We ran ωB97X-D3(BJ) on gaseous MnBr(CO)3⁻ (doublet, anion of: bromotricarbonylmanganese) and found that its maximum C-Mn-C angle is 100 degrees.
We ran r2SCAN on NaZn4Sb3 (P63/mmc, no. 194) and found that its cell parameter a is 4.429 Å and its unit cell dimension c is 23.375 Å. In the lab, it shows a = 4.436, c = 23.416 Å (295 K, diffraction).
We ran r2SCAN+rVV10 + harmonic transition-state theory on rescaled rev-vdW-DF2 geometries and vibrations on penetration of atomic fluorine into the silicon-terminated (110) surface of Mo3Si (F at 1.5 at./nm², from its strongest binding site on the surface to its strongest within 2.15 Å below it) (remark: not checked against measurements; the saddle leads to a state with a displaced host atom) and found that its log10 of the rate coefficient in 1/s at 200 °C is -47.5, its log10 of the rate coefficient in 1/s at 300 °C is -37.1 and its log10 of the rate coefficient in 1/s at 400 °C is -29.7.
We ran LDA on Ce-doped monoclinic Hf0.5Zr0.5O2 (P21/c) with 6.25% of cation sites substituted (Hf15Zr15Ce2O64 SQS supercell, one configuration, matched to the polar phase's (001) plane at 0% biaxial strain, own lowest-energy orientation) (remark: not checked against measurements) and found that its theoretical band gap (counting any defect levels) is 2.33 eV.
We ran PBE0-D3(BJ)/SMD//B3LYP-D4 on the aqueous transformation of the reactants H2O and Y(OH)2(OYF(OH)(H2O))(H2O) into the products YF(OH)2(H2O) and Y(OH)3(H2O) (un-ionized molecules at 1 M in pure water, without explicit solvation) (remark: checked against only a few measurements) and found that its ΔG_rxn at 25 °C is 45.6 kJ mol⁻¹.
When BAs (F-43m, no. 216) (stretched along [110], otherwise unconstrained) is calculated with r2SCAN, the stored elastic energy at 30% elongation is 606.8 meV per atom.
We ran rev-vdW-DF2//r2SCAN+rVV10 on the removal of one surface atom as RuO4(g) on O-covered Ru(0001) at a coverage of 7.9 O atoms/nm², starting from the clean surface (surface area of 0.76 nm² per cell) (remark: not checked against measurements; an upper bound) and found that its E_removal (easiest site found, any ligands from the surface) is 9.12 eV.
We ran r2SCAN+rVV10 on the reaction Si-C + HF → Si-F + H-C of one molecule with one Si-C bond in non-crystalline SiCN hydrogenated to 39 at.% H (cell formula Si36N22C28H54) (one reaction site selected for a low transition state, bond length 1.87 Å, 4 C on the attacked Si, 1 H and 3 Si on the leaving C, angles to that bond at C of 85°, 104° and 123°) (remark: not checked against measurements; the glass is a bond-switching model) and found that its reactant complex energy with respect to the isolated molecule and the empty glass is -0.61 eV.
When interstitial O2 in a-InGaZnO4 (cooling rate 270 K/ps) (EF = E_CBM, with respect to O2(g), site bordering a void, geometry at charge 0: spin-triplet O2, both O atoms without metal bonds) is calculated with DD-PBE0 (remark: a learned potential made the glass; not checked against measurements, and a related check on crystals missed; without dispersion; one site in one model), the formation energy of the defect in the 0 charge state is 0.48 eV.
We ran r2SCAN on interstitial oxygen at the (221)[1-10] Σ9 symmetric tilt grain boundary of CsCl-type NiAl (A = 0.74 nm² per solute) (remark: not checked against measurements; the cut leaves faces that lie above the crystal's plain ones) and found that its solute-induced change in the work of separation per solute atom in the Rice-Wang model, lowest-energy site on either fracture surface (negative = embrittling) is -0.95 eV, its change in the Griffith work of interfacial separation due to the solute (most stable site on either fracture surface) is -0.21 J/m^2 and its surface segregation energy from an interstitial site in bulk NiAl, solute at its most stable site on either fracture surface (negative if bound) is -2.95 eV.
When SF4 on clean NiSi(010) (Pnma setting, b the shortest axis) (molecular adsorption, coverage 0.89 nm⁻²) is calculated with r2SCAN+rVV10 (remark: the thin slab distorts; the surface is metastable, as it has a lower form; at best metastable, as a reacted form is lower in r2SCAN+rVV10), the net Bader charge of the adsorbate is -0.96 e and the ΔWF on adsorption is 0.63 eV.
When the reaction [C4H10N]* + MoO2Cl2 → Cl* + [C4H10N]MoO2Cl* at a full inhibitor layer of butylamine (bound by BuNH2 → C4H10N* + ½ H2; 5.9 per nm²) on clean Mo(110) surface (1.54 nm² periodic slab, gas held at 10 Pa) is calculated with transition-state theory on rev-vdW-DF2//r2SCAN+rVV10 (remark: not checked against measurements; from a constrained structure, not a true saddle; other bonds change too; the adsorbed precursor is ionized, so this holds only at about one per cell; the top may be a constrained point on the way into the layer; with estimated vibrations), the log₁₀ of the net reaction rate per surface site (s⁻¹) at 250 °C, side reactions ignored is -21.8, the log₁₀ of the net reaction rate per surface site (s⁻¹) at 400 °C, side reactions ignored is -17.0 and the log₁₀ of the net reaction rate per surface site (s⁻¹) at 550 °C, side reactions ignored is -14.0.
We ran a collision-limit estimate on ωB97M-V//PBE0-D3(BJ) on the gas-phase reaction Nb(OMe)5 → Nb(OMe)4 + OMe (remark: not checked against measurements) and found that its common logarithm of an upper bound on the high-pressure-limit rate constant in s⁻¹ at 200 °C is -20.9, its common logarithm of an upper bound on the high-pressure-limit rate constant in s⁻¹ at 300 °C is -14.0 and its common logarithm of an upper bound on the high-pressure-limit rate constant in s⁻¹ at 400 °C is -9.2.
When an MFM capacitor at 0 V (ferroelectric: tetragonal P4mm KNbO3 (001), both electrodes: Ag (001)) (17 cation planes thick, ending in KO, fcc Ag strained to fit the film, abrupt single-domain model, planes counted from the interface that the polarization points away from) is calculated with r2SCAN+rVV10 (remark: not checked against measurements), the Fermi-level density of states of cation layer 13 is 3.1e-06 per eV per cation, the Fermi-level density of states of cation layer 14 is 0.00074 per eV per cation, the Fermi-level density of states of cation layer 15 is 9e-05 per eV per cation, the Fermi-level density of states of cation layer 16 is 0.0081 per eV per cation and the Fermi-level density of states of cation layer 17 is 0.0087 per eV per cation.
We ran HSE06 on an O-for-C substitution complexed with a P-for-Si substitution in 4H-SiC (most stable geometry for each charge state) (remark: not checked against measurements) and found that its ΔV_rel (q = +2, EF = EV) is -0.3 Å³, its ΔV_rel (q = +2, EF = EC) is 0.4 Å³, its biaxial strain coefficient of the formation energy ((001) plane, tensile strain positive) in charge state +2, Fermi energy at the valence-band maximum is -124 meV/%, its minimum ∂E_form/∂ε over orientations, uniaxial tension along [100] with lateral relaxation, charge state +2, Fermi level at Ev is -95 meV/% and its maximum strain derivative of the defect formation energy over orientations, uniaxial tension along [100], charge state +2, Fermi level at the VBM is 43 meV/%.
We ran rev-vdW-DF2//r2SCAN+rVV10 on the reaction OH* + ethanedithiol → C2H5S2* + H2O (ethanedithiol = 1,2-ethanedithiol) on amorphous SiO2 with 4.1 OH per nm² (1.45 nm² cell) (remark: not checked against measurements; one patch of a glass that a learned potential made; the slab has a lower form) and found that its energy change of reaction from isolated reactants to adsorbed products is -0.25 eV, its overall reaction energy, separated reactants to separated products is 0.38 eV, its net reaction energy with reactants and products at infinite separation and the surface annealed is 0.23 eV and its by-product desorption energy is 0.64 eV.